Formula; Symmetry; System; Method; Remark; Ionization potential [eV]; experiment
TbH2O2Cl (010); P2_1/m, no. 11; 5.4 Å slab; GGA-PBEsol; not the ground state; 4.70; -
PuBr3 (plutonium bromide); Cmcm, no. 63; 2D slab, 1-layer; LDA+U; -; 7.06; -
RhAsTe (100); Pca2_1, no. 29; 9.2 Å slab; HSEsol; -; 5.17; -
GdVO4; I41/a; (001) surface, 11.3 Å film; HSE12s; -; 8.53; -
InAl2PSb2 (11-20); P3m1, no. 156; 8.5 Å slab; HSE; -; 5.31; -
Ge2ZrF8; C2/m, no. 12; 2D slab, 3 ML; r2SCAN+rVV10; -; 7.34; -
SbAsTe3; C2/m; sheet, 2 layers; optB86b-vdW; -; 4.79; -
InAlS3 (indium aluminum sulfide); -; 2D slab; HSE; -; 7.59; -
CdSe (cadmium selenide); P4_2/mnm, no. 136; (101) facet, 11.2 Å slab; r²SCAN; -; 6.02; CdSe (P63mc): ionisation energy 6.62 eV (photoemission)
Ti2Se3 (titanium selenide); R-3c, no. 167; (10-11) facet, 10.3 Å slab; HSE; -; 5.20; -
CsCrVCl6; P312; (11-20) surface, 12.4 Å film; r²SCAN; -; 5.29; -
Sc2AlNbO7 (scandium aluminum niobium oxide); Cm, no. 8; (010) facet, 8.9 Å slab; GGA-PBEsol; -; 6.47; -
Na2LiPSe4 (100); I-4, no. 82; 7.1 Å slab; r2SCAN+D3(BJ); -; 5.99; -
AgCdGaTe3 (silver cadmium gallium telluride); Cm, no. 8; (010) facet, 8.9 Å slab; r²SCAN; -; 5.36; -
CoI3 (cobalt iodide); C2/m, no. 12; 2D slab, 1-layer; HSE; -; 6.05; -
BeZn3Te4 (beryllium zinc telluride); I-42m, no. 121; (100) facet, 8.9 Å slab; r²SCAN; -; 5.61; -
IrInO4; P2/c; (001) surface, 10.6 Å film; HISS+SOC; -; 7.66; -
In4GaAs3Sb2; R3m; (11-20) surface, 6.6 Å film; HSE; -; 5.15; -
MgMn2O8 (magnesium manganese oxide); -; Re_Mn center in a sheet, on 1 of 6 sublattice sites; PBEsol+U; doubtful; 8.46; -
SrCuBiSe3; P21/m; (010) surface, 8.2 Å film; HISS+SOC; -; 5.35; -
Ba2HgAsSb (100); P2_1/m, no. 11; 15.3 Å slab; r²SCAN; -; 3.11; -
KBiTe2 (potassium bismuth telluride); R-3m, no. 166; (11-20) facet, 4.5 Å slab; r²SCAN; -; 4.64; -
CsNaPo (100); P4/nmm, no. 129; 8.0 Å slab; HSEsol; -; 4.16; -
AgCuHgSiS4; I-4; (100) surface, 8.3 Å film; GGA-PBEsol; -; 5.65; -
SrCu2Se2 (strontium copper selenide); P-3m1, no. 164; (11-20) facet, 4.1 Å slab; rev-vdW-DF2; -; 3.96; -
Sn2Ge3SeTe4; Imm2; (100) surface, 8.4 Å film; LDA; -; 4.58; -
MgCuP (magnesium copper phosphide); P6_3mc, no. 186; (11-20) facet, 5.9 Å slab; GGA-PBEsol; doubtful: the cells may differ in a second way, such as a distortion that only some of them made, so their differences needn't come from the stated change; 4.77; -
Ba2AuCuAs2 (barium gold copper arsenide); P-6m2, no. 187; (11-20) facet, 11.0 Å slab; r²SCAN; -; 3.34; -
Na2ThP2 (sodium thorium phosphide); P-3m1, no. 164; (11-20) facet, 10.9 Å slab; r²SCAN; -; 3.82; -
CuAsTe3 (110); Cmc2_1, no. 36; 12.4 Å slab; LDA; -; 4.62; -
MnSn2O2Cl2; C2/m, no. 12; 2D slab, 2 ML; r2SCAN+rVV10; not the ground state; 5.32; -
YBiO2I2; P4mm, no. 99; 2D slab, 2 ML; LDA; doubtful; 6.35; -